C12H8Cu3N14O6 (P-1): theory against experiment

Volume
- calculated, r2SCAN+rVV10: 11.09 Å³/atom
- measured: 11.77 Å³/atom (293 K, diffraction)